| Crystal | Symmetry | Case | Theory | Result | lab value |
|---|---|---|---|---|---|
| ZnCdTe2 | P-4m2 | biaxially strained by +1.2% in the (110) plane | PBEsol | strain normal to the (110) plane -1.520 % | - |
| ZnO | - | - | PET-OMAD-S (machine-learned potential) | volume 11.8 Å³/atom | volume 11.90 Å³/atom (293 K, diffraction) |